Ga2CoFeMn8 in P-1, no. 2
functional: PET-OMat-S (machine-learned potential)
volume: 12 Å³ per atom

Li2KRbSe2 in P4mm, no. 99
functional: GAM
volume: 27 Å³ per atom

FeTi2 in Cmcm, no. 63
functional: MACE-MPA-0 (machine-learned potential)
volume: 14 Å³ per atom

InSb, +3% (111) biaxial strain
functional: vdW-DF3-opt1
volume: 36 Å³ per atom
measured: unstrained InSb (F-43m): volume = 33.85 Å³/atom (diffraction)

Mo7V in P4/mmm, no. 123
functional: SevenNet-0 (machine-learned potential)
volume: 16 Å³ per atom

TaAs2 in P6222, no. 180
functional: PBEsol
volume: 16 Å³ per atom

TaP in I41md, no. 109, uniaxial strain ε = -3.6% along [001]
functional: optB88-vdW
volume: 16 Å³ per atom

PtPd2Ga in P4/mmm
functional: PBEsol
volume: 14 Å³ per atom

HgCd2MgS4 in Pm, no. 6
functional: MS-PBEl
volume: 25 Å³ per atom

Cu2HfY in P4/mmm, no. 123
functional: SevenNet-0 (machine-learned potential)
volume: 19 Å³ per atom

Ga2CuLiSe4 in I-4, no. 82, uniaxial strain ε = +0.75% along [110]
functional: PBEsol
volume: 22 Å³ per atom

NbHfCo4Si4 in Cmmm, no. 65
functional: HISS
volume: 12 Å³ per atom